Simulation summary

NaGaPbO$_{4}$ (I-4); DFT (LDA) (remark: doubtful: it relaxed to a cell whose proportions differ from the given one's by over 8%; without LO-TO splitting); highest-frequency Γ mode without LO–TO splitting 655 1/cm
ScSbSe (P4/nmm), uniaxial strain ε = +3% along [001]; DFT-HSE06 (remark: without LO-TO splitting); highest-frequency Γ mode without LO–TO splitting 256 1/cm
SrH$_{2}$CaO$_{2}$BrCl (Cm); DFT-r2SCAN (remark: without LO-TO splitting); highest-frequency Γ mode without LO–TO splitting 3813 1/cm
Ta$_{5}$Pt (C2/m), (100)-plane biaxial strain: -0.75%; DFT-r2SCAN (remark: without LO-TO splitting); highest-frequency Γ mode without LO–TO splitting 190 1/cm
NbVAg$_{8}$ (Cmmm); DFT-r2SCAN (remark: without LO-TO splitting); highest-frequency Γ mode without LO–TO splitting 196 1/cm
GeSi$_{5}$ (I-4m2), uniaxial strain ε = -3% along [110]; DFT-PBEsol (remark: without LO-TO splitting); highest-frequency Γ mode without LO–TO splitting 499 1/cm
K$_{3}$HF$_{2}$ (Immm); SevenNet-0 (machine-learned potential) (remark: without LO-TO splitting); highest-frequency Γ mode without LO–TO splitting 653 1/cm
SrNiZnAl2 (I4mm); DFT-PBEsol (remark: without LO-TO splitting); highest-frequency Γ mode without LO–TO splitting 296 1/cm
Zr2AlC (R-3m); DFT-r2SCAN (remark: without LO-TO splitting); highest-frequency Γ mode without LO–TO splitting 564 1/cm
La$_{2}$RhGe (Amm2); HISS (remark: without LO-TO splitting); highest-frequency Γ mode without LO–TO splitting 178 1/cm
Lu2BiAsO8 (C2), -1.2% biaxial strain in the (001) plane; DFT-r2SCAN (remark: without LO-TO splitting); highest-frequency Γ mode without LO–TO splitting 802 1/cm
V2Mo3 (R-3m); DFT-PBEsol (remark: without LO-TO splitting); highest-frequency Γ mode without LO–TO splitting 274 1/cm
Cd$_{2}$Be$_{3}$STe$_{4}$ (R3m); DFT-r2SCAN (remark: without LO-TO splitting); highest-frequency Γ mode without LO–TO splitting 493 1/cm
MoNi$_{2}$ (P6/mmm); DFT-r2SCAN (remark: without LO-TO splitting); highest-frequency Γ mode without LO–TO splitting 312 1/cm
CsAgC$_{2}$ (P4/mmm); DFT (LDA) (remark: without LO-TO splitting); highest-frequency Γ mode without LO–TO splitting 2024 1/cm [measured: CsAgC2 (P42/mmc): highest zone-centre phonon 1965 cm⁻¹ (powder, Raman)]
Mn2SiSe4 (Cmmm); DFT-HSE06 (remark: without LO-TO splitting); highest-frequency Γ mode without LO–TO splitting 393 1/cm
L12 NbRu3 (Pm-3m), +2% uniaxial strain along [001]; DFT-PBEsol (remark: without LO-TO splitting); highest-frequency Γ mode without LO–TO splitting 210 1/cm
Bi5SbWO12 (P1); DFT-r2SCAN (remark: without LO-TO splitting); highest-frequency Γ mode without LO–TO splitting 829 1/cm
FrAlTe2 (P63/mmc); DFT-HSE06 (remark: without LO-TO splitting); highest-frequency Γ mode without LO–TO splitting 305 1/cm
Ba3NiO4 (R-3c), +1.2% uniaxial strain along [11-20]; MACE-MPA-0+D3(BJ) (machine-learned potential) (remark: without LO-TO splitting); highest-frequency Γ mode without LO–TO splitting 470 1/cm
VMoS4 (Amm2); rVV10 (remark: without LO-TO splitting); highest-frequency Γ mode without LO–TO splitting 391 1/cm
ordered Ge$_{0.5}$Sn$_{0.5}$O$_{2}$ (Cc); DFT-PBEsol (remark: without LO-TO splitting); highest-frequency Γ mode without LO–TO splitting 894 1/cm
Cs$_{2}$HgSiSe$_{4}$ (I-4), constrained to the Cs$_{2}$HgGeSe$_{4}$ lattice; PET-OMAD-S (machine-learned potential) (remark: without LO-TO splitting); highest-frequency Γ mode without LO–TO splitting 388 1/cm
δ-Pd2Al3 (P-3m1), +1% biaxial strain in the (11-20) plane; DFT-r2SCAN (remark: without LO-TO splitting); highest-frequency Γ mode without LO–TO splitting 325 1/cm